[r²SCAN] WSi2N4 (space group No. 160): modulus of rigidity (G) = 72 GPa, Young's modulus = 176 GPa
[GGA-PBEsol] Mg4In3H2 (space group I4/mmm): modulus of rigidity (G) = 20 GPa, Young's modulus = 52 GPa
[r²SCAN] VSO4 (space group No. 63): modulus of rigidity (G) = 48 GPa, Young's modulus = 120 GPa
[GGA-PBEsol] indium monobismuthide (space group No. 187): modulus of rigidity (G) = 8 GPa, Young's modulus = 21 GPa
[r2SCAN+U] MoO(PO4) (space group No. 9): modulus of rigidity (G) = 45 GPa, Young's modulus = 111 GPa
[r²SCAN] tetragonal silicon(IV) sulfide: modulus of rigidity (G) = 22 GPa, Young's modulus = 53 GPa
[r²SCAN] monoclinic dibarium titanate: modulus of rigidity (G) = 32 GPa, Young's modulus = 82 GPa
[r2SCAN+rVV10] In2WN4 (space group I-42d): modulus of rigidity (G) = 40 GPa, Young's modulus = 110 GPa
[r²SCAN] MnCo3 (space group P4/mmm): modulus of rigidity (G) = 103 GPa, Young's modulus = 259 GPa
[r²SCAN] intermetallic Re4Os2Ir (space group No. 11): modulus of rigidity (G) = 243 GPa, Young's modulus = 609 GPa
[r2SCAN+U] LuCu2O4 (lutetium copper oxide) (space group No. 88): modulus of rigidity (G) = 77 GPa, Young's modulus = 202 GPa
[r2SCAN+rVV10] Na9CoSi6O18 (space group No. 148): modulus of rigidity (G) = 67 GPa, Young's modulus = 166 GPa
[r²SCAN] intermetallic MnPtBe (space group No. 107): modulus of rigidity (G) = 71 GPa, Young's modulus = 183 GPa
[r²SCAN] intermetallic Sc4Zr2Tc3Al3 (space group No. 164): modulus of rigidity (G) = 50 GPa, Young's modulus = 133 GPa
[r2SCAN+rVV10] Tl2CdSiTe4 (space group No. 121): modulus of rigidity (G) = 13 GPa, Young's modulus = 34 GPa
[r²SCAN] Sr2ZrTi(BO3)4 (space group No. 148): modulus of rigidity (G) = 51 GPa, Young's modulus = 133 GPa
[r²SCAN] MgAu2O3 (magnesium gold oxide) (space group No. 182): modulus of rigidity (G) = 48 GPa, Young's modulus = 130 GPa
[r2SCAN+D4] As2Te2Se (space group No. 14): modulus of rigidity (G) = 13 GPa, Young's modulus = 32 GPa
[r²SCAN] Cu3GaS4 (copper gallium sulfide) (space group No. 121): modulus of rigidity (G) = 25 GPa, Young's modulus = 69 GPa
[r²SCAN] tantalum(III) nitride (space group No. 189): modulus of rigidity (G) = 199 GPa, Young's modulus = 497 GPa; vs lab value: Young's modulus 575.65 GPa (ε, 293 K)
[r²SCAN] samarium zirconate (space group No. 227): modulus of rigidity (G) = 96 GPa, Young's modulus = 245 GPa; vs lab value: shear modulus 91 GPa (ultrasonic pulse-echo), Young's modulus 220.1 GPa (polycrystal, 100% dense, pulse-echo)
[r²SCAN] CaLaC4 (calcium lanthanum carbide) (space group No. 123): modulus of rigidity (G) = 33 GPa, Young's modulus = 86 GPa
[r2SCAN+D4] TiNbTe4 (titanium niobium telluride) (space group No. 10): modulus of rigidity (G) = 21 GPa, Young's modulus = 50 GPa
[r²SCAN] Ca2C12HF (space group P-6m2): modulus of rigidity (G) = 89 GPa, Young's modulus = 221 GPa